Relaxed structures from a DFT study of interstitial Mg in Dy2O3 (Ia-3)

They can include metastable forms and reference structures, such as a clean host or a free molecule. Learned potentials proposed many of the starting structures, and made any amorphous part.

A periodic cell (Dy32MgO48, charge -2), relaxed in HSE06:
81
Lattice="0 0 -10.5989 0 10.5989 0 10.5989 0 0" pbc="T T T"
Dy 2.655 8.305 -10.596
Dy 8.027 2.358 -10.505
Dy 10.559 5.195 -10.497
O 6.692 3.926 -9.613
O 1.525 6.647 -9.528
O 9.054 9.183 -9.467
O 3.507 1.358 -9.427
Mg 1.301 1.286 -9.31
O 9.775 1.333 -9.264
O 1.341 9.778 -9.271
O 1.175 3.519 -9.246
O 3.932 4.27 -9.182
O 6.411 6.814 -9.245
O 4.25 9.09 -9.189
O 6.644 1.078 -9.079
O 9.275 6.406 -9.075
Dy 5.242 2.65 -8.292
Dy 0.099 8.027 -8.248
Dy 2.312 5.244 -7.956
Dy 7.663 5.243 -8.031
Dy 8.304 0.009 -7.949
Dy 3.041 10.372 -7.758
Dy 10.376 2.842 -7.567
Dy 5.373 7.901 -7.607
O 1.359 1.175 -7.091
O 3.917 6.3 -6.842
O 6.721 9.54 -6.814
O 4.27 1.422 -6.672
O 6.3 3.762 -6.688
O 0.991 6.693 -6.679
O 9.542 9.113 -6.693
O 9.13 4.383 -6.597
O 9.089 1.414 -6.355
O 6.816 6.638 -6.35
O 1.423 3.932 -6.335
O 4.01 9.128 -6.217
Dy 2.649 2.313 -5.362
Dy 2.574 7.662 -5.36
Dy 0.107 10.561 -5.411
Dy 5.389 0.001 -5.281
Dy 5.301 5.301 -5.303
Dy 7.978 8.285 -5.317
Dy 7.902 2.997 -5.233
Dy 0.001 5.322 -5.217
O 3.762 3.917 -4.304
O 6.815 1.36 -4.192
O 9.08 6.691 -4.204
O 1.53 9.276 -4.2
O 1.077 1.526 -3.959
O 4.254 6.814 -3.965
O 3.926 0.992 -3.911
O 9.539 3.791 -3.885
O 6.402 9.079 -3.913
O 9.261 9.636 -3.941
O 6.639 4.254 -3.79
O 1.359 6.412 -3.79
Dy 10.535 8.018 -2.961
Dy 5.244 2.574 -2.941
Dy 2.997 5.373 -2.703
Dy 2.356 0.1 -2.578
Dy 8.284 5.288 -2.628
Dy 7.644 10.536 -2.586
Dy 0.008 2.656 -2.3
Dy 5.287 7.978 -2.319
O 9.182 1.139 -1.55
O 4.383 4.009 -1.475
O 1.414 4.251 -1.515
O 6.69 6.402 -1.525
O 3.91 9.543 -1.492
O 1.137 9.055 -1.422
O 6.405 1.53 -1.329
O 9.634 6.665 -1.343
O 9.112 3.912 -1.063
O 3.79 6.721 -1.065
O 6.662 9.262 -0.968
O 1.333 1.341 -0.829
Dy 10.302 10.304 -0.302
Dy 2.841 3.042 -0.23
Dy 8.017 7.645 -0.069
Dy 5.193 0.109 -0.044
Dy 5.322 5.389 -0.005

A periodic cell (Dy32MgO48, charge +1, net moment 1 μB), relaxed in HSE06:
81
Lattice="0 0 -10.5989 0 10.5989 0 10.5989 0 0" pbc="T T T"
Dy 5.297 5.385 -10.566
Dy 7.923 7.647 -10.576
Dy 2.687 8.318 -10.583
Mg 0.009 2.691 -10.393
O 6.786 3.969 -9.561
O 3.819 1.392 -9.499
O 1.566 6.711 -9.492
O 9.048 9.242 -9.483
O 9.577 1.58 -9.242
O 0.991 3.795 -9.229
O 6.377 6.839 -9.202
O 4.257 9.128 -9.231
O 6.676 1.077 -9.104
O 3.92 4.26 -9.123
O 9.278 6.376 -9.111
O 1.331 9.572 -9.114
Dy 5.297 2.677 -8.266
Dy 0.01 7.974 -8.231
Dy 2.975 0.016 -7.955
Dy 8.275 0.034 -7.908
Dy 2.331 5.293 -7.924
Dy 7.639 5.322 -7.95
Dy 5.303 7.967 -7.604
Dy 10.595 2.676 -7.449
O 1.376 1.053 -6.766
O 3.937 6.342 -6.794
O 6.693 9.559 -6.809
O 4.267 1.509 -6.683
O 6.352 3.83 -6.668
O 9.22 4.292 -6.745
O 1.055 6.817 -6.642
O 9.563 9.123 -6.64
O 3.802 9.235 -6.368
O 9.111 1.394 -6.299
O 1.485 3.946 -6.311
O 6.817 6.684 -6.343
Dy 2.691 2.304 -5.309
Dy 7.9 3.022 -5.271
Dy 5.323 5.32 -5.28
Dy 10.594 5.36 -5.284
Dy 2.674 7.641 -5.283
Dy 7.947 8.298 -5.287
Dy 0.038 10.576 -5.28
Dy 5.305 10.597 -5.322
O 6.776 1.386 -4.261
O 3.805 3.935 -4.269
O 9.079 6.683 -4.201
O 1.546 9.265 -4.213
O 3.914 0.981 -3.898
O 1.085 1.498 -3.918
O 9.519 3.855 -3.909
O 4.27 6.814 -3.928
O 6.356 9.112 -3.936
O 6.679 4.277 -3.758
O 1.373 6.366 -3.784
O 9.247 9.578 -3.786
Dy 5.216 2.605 -2.979
Dy 0.028 7.989 -3.01
Dy 7.608 0.024 -2.67
Dy 3.02 5.324 -2.665
Dy 2.371 0.106 -2.561
Dy 8.29 5.321 -2.612
Dy 0.012 2.672 -2.484
Dy 5.316 7.966 -2.316
O 9.217 1.121 -1.51
O 1.401 4.224 -1.496
O 6.696 6.377 -1.472
O 3.927 9.523 -1.51
O 6.348 1.506 -1.4
O 4.392 3.958 -1.405
O 9.561 6.858 -1.367
O 1.065 9.118 -1.371
O 3.789 6.705 -1.042
O 6.808 9.266 -1.049
O 1.232 1.504 -0.779
O 9.311 3.858 -0.831
Dy 2.886 2.959 -0.141
Dy 10.499 10.421 -0.056
Dy 5.239 0.047 -0.05
Dy 7.791 2.316 -0.014
Dy 0.114 5.529 -0.046

A periodic cell (Dy32MgO48), relaxed in HSE06:
81
Lattice="0 0 -10.5989 0 10.5989 0 10.5989 0 0" pbc="T T T"
Dy 5.241 0.019 -10.578
Dy 0.007 5.228 -10.576
Dy 5.346 5.293 -10.582
Dy 2.678 8.276 -10.584
O 3.762 1.371 -9.49
O 6.815 3.921 -9.52
O 1.509 6.645 -9.542
O 9.081 9.2 -9.426
O 9.529 1.473 -9.254
O 1.09 3.766 -9.23
O 6.35 6.79 -9.212
O 4.228 9.101 -9.191
O 6.653 1.035 -9.075
O 3.939 4.253 -9.093
O 9.247 6.318 -9.129
O 1.358 9.537 -9.131
Dy 0.005 7.931 -8.379
Dy 5.299 2.645 -8.275
Dy 2.345 5.289 -7.969
Dy 7.639 5.317 -7.952
Dy 8.262 10.595 -7.957
Dy 2.955 10.574 -7.925
Dy 0.003 2.632 -7.677
Dy 5.312 7.941 -7.63
O 1.355 1.065 -6.796
O 9.276 4.239 -6.794
O 3.933 6.336 -6.779
O 6.68 9.538 -6.772
O 4.263 1.488 -6.657
O 6.358 3.79 -6.668
O 1.018 6.848 -6.61
O 9.632 9.017 -6.602
O 9.068 1.393 -6.403
O 1.563 3.9 -6.391
O 6.79 6.654 -6.319
O 3.83 9.229 -6.303
Mg 0.035 7.931 -5.362
Dy 5.327 0.035 -5.268
Dy 10.531 0.203 -5.273
Dy 2.7 2.303 -5.302
Dy 7.931 2.974 -5.303
Dy 5.326 5.249 -5.289
Dy 0.119 5.093 -5.229
Dy 2.828 7.563 -5.229
Dy 7.788 8.314 -5.245
O 9.306 6.787 -4.403
O 1.31 9.133 -4.409
O 6.833 1.358 -4.245
O 3.826 3.903 -4.242
O 9.175 9.626 -3.965
O 1.073 1.526 -3.927
O 9.557 3.765 -3.92
O 1.465 6.282 -3.885
O 4.348 6.752 -3.888
O 6.274 9.113 -3.866
O 3.934 1.032 -3.791
O 6.699 4.245 -3.8
Dy 5.345 2.613 -2.968
Dy 8.331 5.294 -2.663
Dy 10.333 8.161 -2.658
Dy 2.309 10.569 -2.671
Dy 3.005 5.28 -2.627
Dy 7.666 10.453 -2.492
Dy 0.014 2.64 -2.274
Dy 5.314 7.927 -2.232
O 9.216 1.129 -1.511
O 1.394 4.225 -1.485
O 6.718 6.3 -1.494
O 3.906 9.558 -1.504
O 4.288 3.77 -1.353
O 9.632 6.608 -1.379
O 1.167 9.095 -1.381
O 6.339 1.462 -1.339
O 1.513 1.323 -1.083
O 9.081 3.917 -1.057
O 3.821 6.647 -1.016
O 6.626 9.193 -0.891
Dy 8.032 7.665 -0.102
Dy 10.5 10.517 -0.075
Dy 7.931 2.309 0.001
Dy 2.67 2.949 -0.009

A periodic cell (Dy32MgO48, charge -2, net moment 4 μB), relaxed in HSE06:
81
Lattice="0 0 -10.5989 0 10.5989 0 10.5989 0 0" pbc="T T T"
Dy 2.655 8.306 -10.596
Dy 8.027 2.358 -10.505
Dy 10.561 5.196 -10.497
O 6.692 3.926 -9.613
O 1.525 6.648 -9.527
O 9.055 9.182 -9.466
O 3.506 1.358 -9.427
Mg 1.302 1.286 -9.31
O 9.776 1.332 -9.264
O 1.341 9.778 -9.272
O 1.175 3.52 -9.246
O 3.932 4.27 -9.182
O 6.411 6.815 -9.245
O 4.25 9.09 -9.188
O 6.645 1.078 -9.078
O 9.276 6.406 -9.075
Dy 5.242 2.65 -8.291
Dy 0.099 8.028 -8.247
Dy 2.312 5.244 -7.956
Dy 7.664 5.244 -8.031
Dy 8.304 0.008 -7.949
Dy 3.041 10.372 -7.757
Dy 10.375 2.843 -7.568
Dy 5.373 7.901 -7.607
O 1.359 1.175 -7.091
O 3.917 6.3 -6.842
O 6.72 9.54 -6.814
O 4.27 1.422 -6.672
O 6.3 3.762 -6.688
O 0.991 6.694 -6.679
O 9.542 9.113 -6.693
O 9.13 4.384 -6.597
O 9.089 1.415 -6.356
O 6.816 6.638 -6.351
O 1.423 3.932 -6.336
O 4.01 9.128 -6.217
Dy 2.649 2.313 -5.362
Dy 2.574 7.663 -5.359
Dy 0.106 10.562 -5.41
Dy 5.389 0.001 -5.281
Dy 5.302 5.301 -5.303
Dy 7.978 8.285 -5.317
Dy 7.902 2.997 -5.233
Dy 0.001 5.322 -5.217
O 3.762 3.917 -4.304
O 6.816 1.36 -4.192
O 9.08 6.691 -4.204
O 1.529 9.277 -4.2
O 1.077 1.527 -3.959
O 4.254 6.815 -3.966
O 3.926 0.992 -3.911
O 9.539 3.79 -3.885
O 6.402 9.079 -3.913
O 9.262 9.635 -3.942
O 6.639 4.254 -3.789
O 1.359 6.411 -3.79
Dy 10.535 8.018 -2.96
Dy 5.245 2.574 -2.94
Dy 2.997 5.372 -2.704
Dy 2.357 0.1 -2.577
Dy 8.284 5.288 -2.628
Dy 7.644 10.535 -2.586
Dy 0.007 2.656 -2.3
Dy 5.287 7.978 -2.32
O 9.182 1.139 -1.549
O 4.384 4.009 -1.475
O 1.414 4.25 -1.516
O 6.69 6.401 -1.525
O 3.911 9.543 -1.492
O 1.138 9.056 -1.422
O 6.405 1.529 -1.328
O 9.633 6.664 -1.343
O 9.112 3.912 -1.063
O 3.789 6.721 -1.065
O 6.661 9.263 -0.969
O 1.331 1.341 -0.828
Dy 10.302 10.304 -0.302
Dy 2.842 3.041 -0.23
Dy 8.017 7.645 -0.07
Dy 5.194 0.108 -0.043
Dy 5.322 5.389 -0.005

A periodic cell (Dy32MgO48, charge -1, net moment 3 μB), relaxed in HSE06:
81
Lattice="0 0 -10.5989 0 10.5989 0 10.5989 0 0" pbc="T T T"
Dy 7.966 2.313 -10.584
Dy 0.038 5.268 -10.577
Dy 5.349 5.377 -10.596
O 6.811 3.937 -9.544
O 1.54 6.666 -9.533
O 9.061 9.177 -9.464
Mg 1.298 1.284 -9.357
O 3.485 1.37 -9.422
O 9.721 1.426 -9.261
O 1.107 3.558 -9.25
O 1.32 9.797 -9.273
O 3.951 4.258 -9.182
O 6.405 6.836 -9.236
O 4.238 9.107 -9.187
O 6.637 1.083 -9.091
O 9.288 6.316 -9.088
Dy 5.252 2.649 -8.271
Dy 0.1 8.026 -8.246
Dy 2.315 5.248 -7.956
Dy 7.614 5.334 -7.962
Dy 8.296 0.006 -7.949
Dy 3.03 10.383 -7.756
Dy 5.346 7.925 -7.603
Dy 10.464 2.779 -7.507
O 1.361 1.168 -7.06
O 3.914 6.301 -6.838
O 6.712 9.549 -6.815
O 4.272 1.429 -6.669
O 6.301 3.781 -6.675
O 9.146 4.327 -6.706
O 0.988 6.683 -6.69
O 9.535 9.104 -6.697
O 9.093 1.396 -6.349
O 1.445 3.927 -6.325
O 6.793 6.659 -6.339
O 3.992 9.136 -6.217
Dy 2.571 7.654 -5.361
Dy 0.101 10.544 -5.395
Dy 2.666 2.31 -5.335
Dy 5.289 5.305 -5.285
Dy 7.97 8.295 -5.312
Dy 5.381 10.596 -5.276
Dy 7.899 2.986 -5.241
Dy 10.588 5.323 -5.237
O 3.772 3.917 -4.287
O 6.815 1.36 -4.2
O 9.07 6.678 -4.221
O 1.529 9.267 -4.197
O 1.073 1.521 -3.953
O 4.248 6.82 -3.958
O 3.925 0.993 -3.902
O 9.534 3.79 -3.898
O 6.394 9.076 -3.911
O 9.257 9.623 -3.94
O 6.646 4.252 -3.788
O 1.352 6.386 -3.804
Dy 5.244 2.577 -2.951
Dy 10.54 8.014 -2.977
Dy 3.009 5.377 -2.701
Dy 2.352 0.094 -2.579
Dy 8.288 5.28 -2.628
Dy 7.638 10.518 -2.601
Dy 0.008 2.656 -2.3
Dy 5.289 7.972 -2.31
O 9.174 1.137 -1.568
O 4.403 4.003 -1.462
O 1.43 4.253 -1.527
O 6.702 6.391 -1.517
O 3.909 9.538 -1.494
O 9.641 6.68 -1.365
O 1.126 9.054 -1.421
O 6.395 1.515 -1.34
O 9.13 3.92 -1.005
O 3.809 6.71 -1.039
O 6.664 9.259 -0.963
O 1.321 1.348 -0.833
Dy 10.291 10.299 -0.314
Dy 2.853 3.045 -0.231
Dy 8.016 7.639 -0.07
Dy 5.179 0.096 -0.039
Dy 2.66 8.315 -0.001

A periodic cell (Dy32MgO48, net moment 2 μB), relaxed in DD-RSH-CAM:
81
Lattice="0 0 -10.5989 0 10.5989 0 10.5989 0 0" pbc="T T T"
Dy 7.941 2.312 -10.595
Dy 2.661 2.945 -10.596
Dy 10.591 5.235 -10.596
Dy 5.324 5.273 -10.562
Dy 5.277 10.588 -10.588
O 1.514 6.651 -9.552
O 3.789 1.357 -9.516
O 6.808 3.904 -9.504
O 9.098 9.196 -9.458
O 9.544 1.46 -9.248
O 1.071 3.781 -9.23
O 6.361 6.79 -9.211
O 4.243 9.101 -9.198
O 6.668 1.022 -9.071
O 3.922 4.229 -9.075
O 9.251 6.319 -9.123
O 1.374 9.539 -9.148
Dy 0.018 7.936 -8.393
Dy 5.305 2.64 -8.267
Dy 2.345 5.294 -7.96
Dy 7.644 5.298 -7.941
Dy 2.957 10.583 -7.935
Dy 8.273 10.563 -7.939
Dy 0.002 2.631 -7.668
Dy 5.316 7.941 -7.624
O 1.346 1.058 -6.779
O 9.279 4.233 -6.779
O 3.933 6.348 -6.766
O 6.683 9.522 -6.754
O 4.24 1.497 -6.672
O 6.361 3.798 -6.648
O 1.024 6.858 -6.606
O 9.65 9.04 -6.617
O 9.062 1.387 -6.396
O 1.557 3.906 -6.394
O 6.789 6.655 -6.39
O 3.82 9.236 -6.315
Mg 0.014 7.952 -5.423
Dy 5.325 0.046 -5.296
Dy 10.512 0.195 -5.255
Dy 2.697 2.318 -5.304
Dy 7.931 2.974 -5.294
Dy 0.116 5.104 -5.221
Dy 5.374 5.31 -5.229
Dy 2.808 7.581 -5.241
Dy 7.732 8.232 -5.162
O 9.38 6.787 -4.481
O 1.282 9.122 -4.423
O 6.837 1.357 -4.228
O 3.815 3.927 -4.227
O 1.068 1.524 -3.922
O 9.549 3.785 -3.918
O 4.267 6.765 -3.878
O 6.227 9.209 -3.867
O 9.187 9.543 -3.903
O 3.924 1.048 -3.81
O 6.689 4.181 -3.778
O 1.404 6.363 -3.807
Dy 5.319 2.619 -2.957
Dy 8.261 5.356 -2.719
Dy 10.456 8.068 -2.724
Dy 2.331 10.576 -2.67
Dy 2.991 5.294 -2.616
Dy 7.634 10.527 -2.555
Dy 10.593 2.656 -2.276
Dy 5.387 7.87 -2.288
O 9.223 1.11 -1.51
O 1.383 4.226 -1.483
O 3.939 9.546 -1.515
O 6.713 6.248 -1.391
O 9.573 6.662 -1.379
O 1.18 9.095 -1.391
O 6.346 1.464 -1.341
O 4.261 3.77 -1.343
O 1.512 1.328 -1.087
O 9.08 3.924 -1.055
O 3.84 6.642 -1.019
O 6.72 9.19 -0.963
Dy 10.531 10.531 -0.07
Dy 7.988 7.612 -0.031
Dy 2.712 8.275 -0.006

A periodic cell (Dy32MgO48, charge -2), relaxed in DD-RSH-CAM:
81
Lattice="0 0 -10.5989 0 10.5989 0 10.5989 0 0" pbc="T T T"
Dy 2.654 8.306 -10.596
Dy 8.028 2.358 -10.507
Dy 10.56 5.196 -10.498
O 6.689 3.924 -9.61
O 1.522 6.649 -9.525
O 9.059 9.184 -9.466
O 3.502 1.36 -9.424
Mg 1.301 1.286 -9.31
O 9.784 1.33 -9.262
O 1.343 9.787 -9.274
O 1.178 3.515 -9.245
O 3.931 4.268 -9.183
O 6.412 6.81 -9.243
O 4.247 9.094 -9.189
O 6.646 1.08 -9.082
O 9.273 6.409 -9.078
Dy 5.242 2.649 -8.291
Dy 0.097 8.028 -8.248
Dy 8.304 0.008 -7.95
Dy 2.312 5.243 -7.956
Dy 7.663 5.244 -8.028
Dy 3.041 10.379 -7.762
Dy 10.382 2.838 -7.567
Dy 5.372 7.902 -7.609
O 1.361 1.178 -7.096
O 3.916 6.302 -6.84
O 6.721 9.539 -6.812
O 4.268 1.421 -6.673
O 6.302 3.764 -6.689
O 0.994 6.691 -6.681
O 9.538 9.115 -6.694
O 9.132 4.377 -6.598
O 9.093 1.414 -6.358
O 6.812 6.64 -6.352
O 1.423 3.931 -6.337
O 4.01 9.13 -6.224
Dy 2.649 2.313 -5.362
Dy 2.577 7.662 -5.359
Dy 0.105 10.561 -5.41
Dy 5.386 0 -5.28
Dy 5.301 5.301 -5.303
Dy 7.977 8.284 -5.316
Dy 7.903 2.995 -5.234
Dy -0.001 5.323 -5.22
O 3.764 3.916 -4.302
O 6.811 1.361 -4.192
O 9.083 6.692 -4.202
O 1.526 9.274 -4.197
O 1.079 1.523 -3.957
O 4.252 6.811 -3.963
O 3.924 0.996 -3.913
O 9.538 3.792 -3.884
O 6.403 9.083 -3.912
O 9.261 9.633 -3.943
O 6.641 4.252 -3.793
O 1.361 6.412 -3.794
Dy 10.538 8.017 -2.959
Dy 5.245 2.577 -2.941
Dy 2.995 5.371 -2.702
Dy 2.357 0.098 -2.577
Dy 8.284 5.288 -2.628
Dy 7.645 10.538 -2.588
Dy 0.008 2.655 -2.3
Dy 5.287 7.977 -2.32
O 9.183 1.139 -1.546
O 4.377 4.008 -1.473
O 1.414 4.248 -1.511
O 6.691 6.403 -1.522
O 3.91 9.539 -1.49
O 1.138 9.059 -1.421
O 6.408 1.527 -1.33
O 9.631 6.662 -1.343
O 9.114 3.911 -1.067
O 3.791 6.721 -1.066
O 6.66 9.262 -0.971
O 1.33 1.343 -0.819
Dy 10.308 10.31 -0.296
Dy 2.837 3.041 -0.223
Dy 8.015 7.646 -0.067
Dy 5.194 0.107 -0.044
Dy 5.322 5.386 -0.006

A periodic cell (Dy32MgO48, charge -2, net moment 4 μB), relaxed in DD-RSH-CAM:
81
Lattice="0 0 -10.5989 0 10.5989 0 10.5989 0 0" pbc="T T T"
Dy 2.654 8.306 -10.596
Dy 8.028 2.358 -10.507
Dy 10.561 5.196 -10.499
O 6.689 3.924 -9.61
O 1.522 6.65 -9.525
O 9.06 9.184 -9.466
O 3.502 1.359 -9.424
Mg 1.301 1.286 -9.31
O 9.785 1.329 -9.262
O 1.343 9.787 -9.274
O 1.178 3.516 -9.245
O 3.931 4.267 -9.183
O 6.411 6.81 -9.244
O 4.247 9.094 -9.188
O 6.647 1.08 -9.082
O 9.274 6.409 -9.078
Dy 5.242 2.649 -8.291
Dy 0.097 8.028 -8.247
Dy 8.305 0.008 -7.95
Dy 2.313 5.244 -7.956
Dy 7.663 5.245 -8.028
Dy 3.04 10.379 -7.762
Dy 10.382 2.839 -7.568
Dy 5.372 7.902 -7.609
O 1.36 1.178 -7.096
O 3.916 6.302 -6.84
O 6.721 9.539 -6.812
O 4.268 1.421 -6.673
O 6.302 3.764 -6.689
O 0.995 6.691 -6.68
O 9.537 9.115 -6.694
O 9.131 4.377 -6.598
O 9.093 1.414 -6.358
O 6.812 6.64 -6.353
O 1.422 3.931 -6.338
O 4.009 9.13 -6.224
Dy 2.648 2.313 -5.362
Dy 2.577 7.663 -5.358
Dy 0.105 10.562 -5.41
Dy 5.387 0 -5.28
Dy 5.301 5.301 -5.303
Dy 7.977 8.284 -5.316
Dy 7.903 2.995 -5.234
Dy -0.001 5.322 -5.219
O 3.764 3.916 -4.302
O 6.811 1.361 -4.192
O 9.083 6.692 -4.202
O 1.526 9.275 -4.197
O 1.079 1.523 -3.957
O 4.252 6.811 -3.964
O 3.924 0.996 -3.914
O 9.538 3.792 -3.885
O 6.403 9.083 -3.912
O 9.262 9.632 -3.944
O 6.64 4.251 -3.793
O 1.361 6.412 -3.794
Dy 10.537 8.017 -2.959
Dy 5.246 2.577 -2.941
Dy 2.995 5.371 -2.702
Dy 2.357 0.098 -2.577
Dy 8.283 5.288 -2.628
Dy 7.646 10.537 -2.588
Dy 0.007 2.655 -2.3
Dy 5.287 7.977 -2.321
O 9.184 1.139 -1.545
O 4.377 4.008 -1.473
O 1.414 4.247 -1.512
O 6.691 6.403 -1.522
O 3.91 9.538 -1.49
O 1.139 9.061 -1.421
O 6.408 1.526 -1.33
O 9.63 6.661 -1.343
O 9.114 3.911 -1.068
O 3.791 6.721 -1.066
O 6.659 9.262 -0.972
O 1.329 1.343 -0.819
Dy 10.308 10.31 -0.296
Dy 2.837 3.041 -0.223
Dy 8.015 7.646 -0.067
Dy 5.194 0.106 -0.043
Dy 5.322 5.386 -0.006

A periodic cell (Dy32MgO48), relaxed in HSE06 with forces of up to 0.11 eV/Å left:
81
Lattice="0 0 -10.5989 0 10.5989 0 10.5989 0 0" pbc="T T T"
Dy 7.902 7.615 -10.596
Mg 10.585 2.655 -10.47
O 6.78 3.937 -9.587
O 3.808 1.353 -9.519
O 1.543 6.689 -9.499
O 9.037 9.206 -9.507
O 9.565 1.551 -9.279
O 0.956 3.75 -9.262
O 4.239 9.094 -9.25
O 6.357 6.8 -9.226
O 6.661 1.046 -9.129
O 3.919 4.228 -9.147
O 9.255 6.356 -9.113
O 1.317 9.538 -9.119
Dy 5.277 2.643 -8.276
Dy 0 7.933 -8.23
Dy 2.955 0.002 -7.959
Dy 2.328 5.261 -7.954
Dy 7.641 5.282 -7.965
Dy 8.252 10.591 -7.936
Dy 5.292 7.938 -7.63
Dy 10.582 2.635 -7.497
O 1.347 1.014 -6.776
O 9.225 4.243 -6.751
O 3.934 6.317 -6.828
O 6.674 9.529 -6.827
O 4.239 1.492 -6.688
O 6.356 3.798 -6.7
O 9.526 9.073 -6.667
O 1.054 6.763 -6.647
O 1.499 3.899 -6.424
O 6.815 6.654 -6.382
O 3.787 9.204 -6.393
O 9.082 1.348 -6.34
Dy 2.606 2.31 -5.262
Dy 7.888 2.975 -5.292
Dy 5.327 5.288 -5.31
Dy 2.661 7.609 -5.299
Dy 7.935 8.245 -5.3
Dy 0.008 10.527 -5.306
Dy 5.275 10.573 -5.341
Dy 0.064 5.237 -5.233
O 6.759 1.341 -4.284
O 3.887 3.889 -4.349
O 9.084 6.626 -4.216
O 1.521 9.219 -4.248
O 4.258 6.763 -3.958
O 6.333 9.069 -3.957
O 3.883 0.94 -3.911
O 1.013 1.353 -3.925
O 9.432 3.797 -3.914
O 6.663 4.25 -3.783
O 1.375 6.397 -3.789
O 9.216 9.524 -3.813
Dy 5.208 2.567 -3.016
Dy 0.009 7.952 -3.025
Dy 2.968 5.221 -2.749
Dy 7.607 10.595 -2.684
Dy 2.333 0.06 -2.581
Dy 0.154 2.775 -2.579
Dy 8.271 5.275 -2.63
Dy 5.277 7.921 -2.342
O 9.196 1.065 -1.5
O 6.674 6.349 -1.496
O 3.91 9.49 -1.522
O 6.32 1.464 -1.421
O 4.383 3.914 -1.437
O 1.416 4.257 -1.39
O 9.534 6.828 -1.377
O 1.045 9.081 -1.382
O 3.76 6.658 -1.068
O 6.786 9.227 -1.07
O 9.303 3.836 -0.878
O 1.232 1.478 -0.823
Dy 5.227 0.005 -0.066
Dy 7.784 2.28 -0.059
Dy 2.873 2.938 -0.145
Dy 10.478 10.4 -0.082
Dy 5.276 5.349 -0.005
Dy 0.089 5.502 -0.042
Dy 2.667 8.276 -0.009

A periodic cell (Dy32MgO48, charge -1, net moment 1 μB), relaxed in DD-RSH-CAM with forces of up to 0.14 eV/Å left:
81
Lattice="0 0 -10.5989 0 10.5989 0 10.5989 0 0" pbc="T T T"
Dy 5.268 0.018 -10.567
Dy 2.656 8.3 -10.591
Dy 8.026 2.357 -10.499
Dy 10.538 5.203 -10.499
O 6.681 3.91 -9.609
O 3.555 1.347 -9.487
O 1.515 6.649 -9.525
O 9.058 9.178 -9.469
Mg 1.281 1.238 -9.301
O 9.808 1.323 -9.278
O 1.348 9.777 -9.284
O 1.172 3.537 -9.237
O 3.925 4.271 -9.153
O 6.389 6.791 -9.243
O 4.252 9.076 -9.169
O 6.668 1.064 -9.068
O 9.265 6.409 -9.07
Dy 5.254 2.644 -8.283
Dy 0.096 8.022 -8.239
Dy 7.659 5.235 -8.026
Dy 8.317 0.002 -7.938
Dy 2.31 5.267 -7.932
Dy 3.04 10.371 -7.748
Dy 10.386 2.841 -7.573
Dy 5.373 7.899 -7.589
O 1.37 1.185 -7.119
O 3.917 6.312 -6.823
O 6.712 9.557 -6.79
O 4.257 1.417 -6.65
O 6.302 3.766 -6.684
O 0.993 6.691 -6.674
O 9.528 9.103 -6.69
O 9.139 4.377 -6.605
O 9.114 1.411 -6.361
O 6.819 6.644 -6.355
O 1.428 3.928 -6.327
O 4.006 9.139 -6.2
Dy 2.578 7.652 -5.36
Dy 0.098 10.55 -5.423
Dy 5.376 0.002 -5.25
Dy 2.652 2.327 -5.344
Dy 7.925 2.995 -5.257
Dy 5.306 5.316 -5.306
Dy 7.969 8.287 -5.304
Dy 10.594 5.323 -5.221
O 3.784 3.924 -4.297
O 6.832 1.365 -4.192
O 9.081 6.69 -4.205
O 1.515 9.254 -4.197
O 1.082 1.503 -3.961
O 4.247 6.811 -3.951
O 9.546 3.785 -3.886
O 6.39 9.086 -3.896
O 9.259 9.634 -3.939
O 3.936 1.055 -3.79
O 6.662 4.256 -3.807
O 1.363 6.4 -3.788
Dy 5.329 2.639 -2.986
Dy 10.52 7.997 -2.958
Dy 2.986 5.356 -2.7
Dy 2.314 0.013 -2.633
Dy 8.294 5.292 -2.631
Dy 7.642 10.527 -2.585
Dy 0.004 2.65 -2.302
Dy 5.284 7.968 -2.311
O 9.173 1.139 -1.535
O 4.321 3.893 -1.45
O 1.396 4.248 -1.501
O 6.679 6.377 -1.523
O 3.919 9.588 -1.47
O 1.139 9.034 -1.424
O 6.32 1.509 -1.315
O 9.621 6.657 -1.342
O 9.102 3.902 -1.07
O 3.791 6.702 -1.066
O 6.677 9.233 -0.961
O 1.423 1.338 -0.872
Dy 10.301 10.29 -0.305
Dy 2.776 3.088 -0.131
Dy 8.014 7.625 -0.059
Dy 5.322 5.36 -0.01
